- orthorhombic Hf<sub>2</sub>YKO<sub>6</sub> (Amm2): LAK formation energy per atom -3.6 eV/atom
- Pt3Pd3GeSi2 (Amm2), +2.4% biaxial strain in the (001) plane: GGA-PBE near-Fermi-level density of states (DOS, window half-width ≈ 0.2 eV) 0.203 states/eV per atom
- CuS2 (Pa-3), started as Pa-3: PBE+D3(BJ) volume per atom 16 Å3/atom; vs measured: volume 16.17 Å³/atom (diffraction)
- tetragonal Al<sub>2</sub>GaScN<sub>4</sub> (P-42m): revPBE volume per atom 12 Å3/atom